Simulation summary

Formula  Space group  Case  experiment  Method  Average volume per atom [Å³/atom]
Cu7In3  C2  -2% uniaxial strain along [010]  unstrained Cu7In3 (P-1): volume = 14.67 Å³/atom (diffraction)  PET-OMAD-S (machine-learned potential)  14.2
Hf2P  P-62m, No. 189  +1.5% (0001) biaxial strain  -  MACE-MPA-0 (machine-learned potential)  18.2
PdNi  Pmmn, No. 59  -  -  SevenNet-l3i5 (machine-learned potential)  13.2
WSnS4  P-3m1, No. 164  -  -  optB86b-vdW  20.1
Gd3FeCo  C2/m, No. 12  -  -  PBE+U  23.8
NbWCN  Pmm2, No. 25  -  -  r2SCAN  10.7
Zr4PdPt3Si4  Pm, No. 6  -  -  PBE  16.6
HfNb2CN2  C2/m, No. 12  -  -  PBEsol  11.0
GeSi9  R3m  +2% uniaxial strain along [1-100]  -  SevenNet-0 (machine-learned potential)  20.9
NiCu3  R-3m, No. 166  -0.5% (0001) biaxial strain  -  CHGNet 0.3.0 (machine-learned potential)  11.5
KLaSn2O6  P4/mmm  -  -  MACE-MPA-0 (machine-learned potential)  13.8
ordered MgS0.6Te0.4  R3m, No. 160  -  -  PBE  27.3
BaPbZr2O6  Amm2, No. 38  -  -  MACE-MPA-0+D3(BJ) (machine-learned potential)  15.1
cubic perovskite calcium titanate  -  -  CaTiO3 (Pnma): volume = 11.18 Å³/atom (diffraction)  LDA  11.0
VSnS4  P3m1  -  -  MACE-MPA-0+D3(BJ) (machine-learned potential)  19.7
Pt3PdSi4  Pm, No. 6  -  -  PBEsol  14.8
ilmenite-type lithium niobate  R-3, No. 148  -  volume = 11.26 Å³/atom (diffraction)  PBEsol  11.0
W2ZrC3  P-3m1, No. 164  -  -  PBE  11.2
TiSiSe2  Pmm2, No. 25  -  -  LDA  19.1
TiPBr  P-6m2  -1.5% biaxial strain in the (0001) plane  -  r²SCAN+rVV10  22.5
ordered Sn0.5Si0.5O2  Cmmm, No. 65  -3% (100) biaxial strain  -  PBEsol  9.5
half-Heusler lithium zinc phosphide  -  -  volume = 16.08 Å³/atom (diffraction)  PBEsol  15.2
Co2PtAl  Pmmm, No. 47  +0.8% (100) biaxial strain  -  EAM (force field)  13.3
ordered Ge0.5Si0.5O2  Pmn2_1, No. 31  -  -  r2SCAN  8.5